Simulation summary

Compound; Space group; Case; experiment; Functional; Remark; Result
Co4Pd3; C2/m, #12; -; -; PBEsol; -; "density of states within about 0.2 eV of the Fermi level 0.926 states/eV per atom; spin polarisation near the Fermi level -68.90 %; largest spin moment on one atom 1.851 μB"
NbWS2Se2; P-6m2; neutral Se vacancy, 24-atom cell, from the pure elements; -; PBE+D3(BJ); -; formation energy 3.25 eV
Li2GaPTe; P4/mmm; -; -; PET-OMAD-S (machine-learned potential); -; volume 19.6 Å³/atom
kotulskite (PdTe); -; Ag dopant on a Pd site, 1 in 16; -; r²SCAN; -; "lattice constant a 4.199 Å; lattice constant c 5.753 Å; mean distance from the doped site to its 8 nearest neighbours 2.897 Å; change in volume per atom 1.005 %"
WMoS2Se2; Cm, #8; isolated sheet, 2 layers; -; LDA; doubtful; electron effective mass 0.46 m_e
1T-TiSe2; P-3m1, #164; -; volume 21.80 Å³/atom (diffraction); PBE+D3(BJ); -; volume 20.5 Å³/atom
Ti2N2O; Cmc21; neutral N interstitial, 30-atom cell; -; r²SCAN; -; "net spin moment of the cell 1 μB; largest spin moment on one atom 0.161 μB"
HfZrSi2O8; I-4m2; neutral O vacancy (site 1 of 2), 36-atom cell; -; HSE06@PBE; -; "computed widest gap near the Fermi level 4.180 eV; computed gap between filled and empty levels 4.180 eV"
(0 1 0) TiSi surface; Cmmm, #65; 12.4 Å film; -; PBEsol; -; surface energy 1.37 J/m2
B2NP; P3m1, #156; -; -; HSE06; -; computed band gap 1.20 eV
(11-20) hexagonal MnCoGe surface; P63/mmc, #194; 8.2 Å film; -; PBEsol; -; "density of states within about 0.2 eV of the Fermi level 0.870 states/eV per atom; spin polarisation near the Fermi level -15.27 %; largest spin moment on one atom 3.176 μB"
Ga2Al4PAs5; P3m1, #156; neutral Al vacancy (site 4 of 4), 36-atom cell; -; PBEsol; -; "mean outward shift of the defect site's first shell of neighbours -0.293 Å; largest shift of a host atom 0.314 Å"
ordered Hg0.5Zn0.5S; P2, #3; I dopant on a S site (site 2 of 4), 16.7% I; -; PBEsol; -; computed gap between filled and empty levels 0.000 eV
EuPbTe2; R-3m, #166; -; -; PBE; -; "lattice constant a 4.647 Å; lattice constant c 22.86 Å"
ordered Ta0.5Nb0.5N; P-6m2, #187; C dopant on a N site, 1 in 24; -; PBEsol; -; density of states within about 0.4 eV of the Fermi level 0.215 states/eV per atom
Ge4H; -; isolated sheet, with Br for the outermost H; -; HSE06; -; ionization potential 5.87 eV
(11-20) FeCo5 surface; P-6m2, #187; 4.9 Å film; -; MEAM (force field); -; surface energy 2.13 J/m2
Au3NbSe2S2; Cmm2, #35; -; -; PBE; -; "density 6.824 g/cm³; mean distance to the nearest neighbour 2.460 Å; lattice constant a 8.377 Å; lattice constant b 8.710 Å; lattice constant c 6.042 Å; mean distance from Se to its 4 nearest neighbours 2.599 Å"
ScAlCO; R-3m, #166; P dopant on a C site, 1 in 8; -; r²SCAN; -; "lattice constant a 3.325 Å; lattice constant c 30.07 Å; mean distance from the doped site to its 3 nearest neighbours 2.256 Å; change in volume per atom 3.004 %"
(1 1 0) Cs2Ga2Br3Cl3 surface; Fmm2, #42; 15.0 Å film; -; PBEsol; -; ionization potential 5.50 eV
ordered Hf0.75Zr0.25; P-6m2, #187; -; -; PBE; -; "elastic constant C13 67.62 GPa; elastic constant C33 191.7 GPa; elastic constant C44 47.45 GPa; Poisson's ratio (Hill average) 0.288; longitudinal speed of sound in a polycrystal 3.913 km/s; transverse speed of sound in a polycrystal 2.134 km/s"
Al2InGa3N6; C2/m, #12; -; -; PBE; -; "hole mass (harmonic mean over directions) 0.567 m_e; shear modulus (Hill average) 118.2 GPa; Young's modulus (Hill average) 298.2 GPa; highest zone-centre vibration of the computed cell 660.9 cm⁻¹; energy of mixing from InGaN2 and AlGaN2 in the R-3m structure 52.96 meV/atom; Poisson's ratio (Hill average) 0.262"
ordered K1.5Na0.5Se; P-4m2, #115; -; -; PBE; -; mean electronic relative permittivity 3.474
Cu2ScGaO4; P-3m1; neutral Ga interstitial, 32-atom cell; -; r²SCAN; doubtful; "net spin moment of the cell 0.125 μB; largest spin moment on one atom 0.037 μB"